Computed values

Calculations on CaThN2 (space group R-3m) with a calculation of effective masses (r2SCAN on HSE06's structure, without spin-orbit coupling) yield a mh* along the lightest direction of 1.44 mₑ, a hole effective mass in the heaviest direction of 14.07 mₑ, an energy separation between the highest and second-highest valence bands at the VBM k-point of 0.29 eV, a minimum interband spacing to the next-higher band over near-edge electron states of 2.56 eV, a smallest separation ΔE_min to the next band for near-edge hole states of 0.00 eV and a larger of the average electron and hole effective masses in r2SCAN of 2.05 mₑ.
Calculations on CsNb3S6 (space group P-31m) with DFT-r2SCAN yield a reflectivity difference ΔR between polarisations at λ = 555 nm of 4 points.
Calculations on NaAsSeS (space group #9) with DD-RSH-CAM with spin-orbit coupling yield a calculated DD-RSH-CAM minimum direct gap minus fundamental gap of 0.00 eV.
With DFT-r2SCAN, we obtain for Pb6CdTeO10 (space group C2221) a theoretical density of 8.91 g cm⁻³, a ΔE vs. competing phases of 1 meV per atom and an E_coh of 3.97 eV atom⁻¹.
Calculations on LiPbTb3Te3 (space group Pm-3m) (temperature: 300, doping: 20) with scattering in proportion to the density of states in r2SCAN with spin-orbit coupling yield an n-type Seebeck coefficient S (n = 10²⁰ cm⁻³, T = 300 K, scattering rate ∝ DOS) of -30 uV/K and a Seebeck coefficient α at 300 K for 10²⁰ cm⁻³ hole doping with relaxation time τ ∝ 1/DOS of -16 uV/K.
With DFT-r2SCAN, we obtain for Ca₂PdTiO₆ (space group #11) a high-frequency dielectric constant of 8.70, a frequency of the lowest Γ-point optical mode of 56 cm-1, a highest optical phonon frequency for q → 0 including the nonanalytic term of 787 cm-1 and an average frequency ω_avg of the polar lattice vibrations of 64 cm-1.
Calculations on BaNb₂O₆ (space group #162) with rev-vdW-DF2 yield an atomic volume of 16 Å³ per atom. In experiments on BaNb2O6 (P21/c), the volume is 13.86 Å³/atom (diffraction).
Calculations on CsZnSb (space group #194) with optB86b-vdW yield a ΔHf of -0.4 eV atom⁻¹.